First-principles data

Formula, Symmetry, System, Method, Remark, ΔE_f [eV/atom], observed
1T-Li2MnO2, -, -, PW91, doubtful: it includes the strain energy of another functional's geometry, -1.7, -
In3GaSb4, "P-43m, No. 215", -, rev-vdW-DF2, -, -0.1, -
Zr3TiSe8, "Pmm2, No. 25", "isolated sheet, 1L", PBE+D3(BJ), -, -1.1, -
InPN2O, "Cm, No. 8", -, WC, doubtful: it includes the strain energy of another functional's geometry, -0.5, -
CoNi2, "P-3m1, No. 164", -, PET-OMat-S (machine-learned potential), -, 0.0, -
ZrTiO4, "I4_1/a, No. 88", -, GGA-PBEsol, -, -3.4, "ZrTiO4 (alloy, Pbcn): formation enthalpy = -2024 kJ/mol (298.15 K, oxide-melt solution calorimetry)"
Sc3TiN4, Pm-3m, -, GGA-PBE, -, -1.9, -
MgOsO3, "R-3c, No. 167", -, AM05, -, -1.4, -
MgZn5S3Te3, "P31m, No. 157", -, vdW-DF-C09, -, -0.6, -
Ba3Pd6P3Sb2As, Cm, -, PET-OMAD-S (machine-learned potential), -, -0.8, -
B2 TiCo, Pm-3m, -, SevenNet-l3i5 (machine-learned potential), -, -0.4, "formation enthalpy = -82.6 kJ/mol, or -0.428 eV/atom (298 K, direct synthesis calorimetry)"
quartz-type AlAsO4, -, -, MACE-MPA-0+D3(BJ) (machine-learned potential), -, -2.2, formation enthalpy = -1431.1 kJ/mol (298.15 K)
GaAlS3, "Cm, No. 8", -, PET-MAD-S 1.6 (machine-learned potential), -, -1.0, -
Ga2AlInP4, Pm, -, GGA-PBE, doubtful: it includes the strain energy of another functional's geometry, -0.4, -
WMoSi4, "C2/m, No. 12", -, GGA-PBEsol, doubtful: it includes the strain energy of another functional's geometry, -0.5, -
Ca4BiSbO, "Cmcm, No. 63", -, GGA-PBE, -, -1.6, -
HfTiVN3, "P3m1, No. 156", -, LAK, doubtful: it includes the strain energy of another functional's geometry, -1.6, -
V4Co4SnSi3, "P-43m, No. 215", -, PET-OMat-S (machine-learned potential), -, -0.4, -
YTaSi2, "Pmc2_1, No. 26", -, MACE-MPA-0 (machine-learned potential), -, -0.5, -
HfTi3N2, "Amm2, No. 38", -, GGA-PBE, doubtful: it includes the strain energy of another functional's geometry, -1.4, -
Ba2ScGaO4F2, "I4/mmm, No. 139", -, LDA, -, -3.4, -
AgCdSb3, "I4mm, No. 107", "isolated sheet, 1L", MACE-MPA-0 (machine-learned potential), doubtful: it includes the strain energy of another functional's geometry, 0.2, -
CoAu, P4/mmm, -, GGA-PBE, -, 0.3, -
HfMoAs4, Cm, -, GGA-PBEsol, -, -0.5, -